Computed values

DFT (r2SCAN) gives tetragonal Ag6Pb3ZnFe2S12 (space group I-4) a V/N of 23.9 Å3/atom. r2SCAN+rVV10 gives monoclinic BaGa2Sb2O7 (space group C2) a V/N of 17.5 Å3/atom. DFT (r2SCAN) gives tetragonal SrLa2Se4 (space group I-42d) a V/N of 27.5 Å3/atom. DFT (r2SCAN) predicts that trigonal ZnHfN2 (space group P3m1) has a V/N of 12.1 Å3/atom. DFT (r2SCAN) gives Mg2ZnTe3 (space group Cc) a V/N of 32.0 Å3/atom. HSEsol gives half-Heusler TiPtGe a V/N of 17.0 Å3/atom. DFT (r2SCAN) predicts that orthorhombic MgCoNi (space group Amm2) has a V/N of 13.0 Å3/atom. DFT (r2SCAN) gives X1-Tm2SiO5 a V/N of 12.1 Å3/atom. Experiment gives it a volume of 12.20 Å³/atom (diffraction). HSE06+D3 gives rhombohedral AlSe (space group R-3m) a V/N of 24.0 Å3/atom. optB86b-vdW gives trigonal Sb2Se (space group P-3m1) a V/N of 28.9 Å3/atom. DFT (r2SCAN) gives tetragonal AgCuZnSnTe4 (space group I-4) a V/N of 30.4 Å3/atom. DFT (r2SCAN) gives monoclinic LaPr3Ga4O12 (space group Pm) a V/N of 11.7 Å3/atom.